DFT results

With LDA, we obtain for ordered WS$_{0.25}$Se$_{1.75}$ [P3m1] a calculated widest gap near the Fermi level of 0.698 eV and a calculated gap between filled and empty levels of 0.698 eV.
Calculations on a neutral O monovacancy (4-fold site) in ordered In$_{0.5}$Al$_{1.5}$O$_3$ [R3] (supercell of 40 atoms) with PBE0@PBE yield a calculated widest gap near the Fermi level of 4.450 eV and a calculated gap between filled and empty levels of 4.450 eV.
With PBE+D3, we obtain for a Sb-on-Te substitution in GaInSeTe [R3m] (on 1 of 7 sublattice sites) a calculated widest gap near the Fermi level of 0.363 eV and a calculated gap between filled and empty levels of 0.000 eV.
With r²SCAN, we obtain for Zn$_2$CdO$_3$ [Cmc2$_1$] a calculated widest gap near the Fermi level of 0.655 eV and a calculated gap between filled and empty levels of 0.655 eV.
With PBE+D3, we obtain for ordered In$_{0.5}$Al$_{0.5}$As [R3m] a calculated widest gap near the Fermi level of 0.656 eV and a calculated gap between filled and empty levels of 0.656 eV.
Calculations on Mg$_2$SrN$_2$ [P$\bar{3}$m1] with HSE06 yield a calculated widest gap near the Fermi level of 2.760 eV and a calculated gap between filled and empty levels of 2.760 eV.
Calculations on ordered Al$_{0.75}$In$_{0.25}$N [Pm$\bar{3}$m] with PBE yield a calculated widest gap near the Fermi level of 1.853 eV and a calculated gap between filled and empty levels of 1.853 eV.
Calculations on a Ga-on-Zn substitution (site 4 of 5) in 15R-zinc sulfide (on 1 of 20 sublattice sites) with PBEsol (remark: doubtful: the moment doesn't fit the electron count, so bands are partly filled on this k-mesh) yield a calculated widest gap near the Fermi level of 1.647 eV and a calculated gap between filled and empty levels of 0.000 eV. Experimentally, undoped ZnS (phase not stated) has a band gap of 3.7 eV (298 K).
With PBE, we obtain for a Mg-on-In substitution in CuAu-type In$_{0.5}$Ga$_{0.5}$P (on 1 of 8 sublattice sites) a calculated widest gap near the Fermi level of 0.866 eV and a calculated gap between filled and empty levels of 0.000 eV. Measurements on undoped In0.5Ga0.5P (alloy, F-43m) find a band gap of 1.98 eV.
Calculations on a neutral O interstitial in MgZn3O4 [P3m1] (32-atom cell) with r²SCAN yield a calculated widest gap near the Fermi level of 1.618 eV and a calculated gap between filled and empty levels of 1.618 eV. Experimentally, Mg0.25Zn0.75O (alloy, wurtzite, P63mc) has a band gap of 3.8 eV (film, 300 K, optical absorption).
Calculations on Al$_5$GaAsP$_5$ [Pmm2] with PBE yield a calculated widest gap near the Fermi level of 1.452 eV and a calculated gap between filled and empty levels of 1.452 eV.
With LDA, we obtain for AlIn$_3$N$_3$P [Pm] a calculated widest gap near the Fermi level of 0.223 eV and a calculated gap between filled and empty levels of 0.000 eV.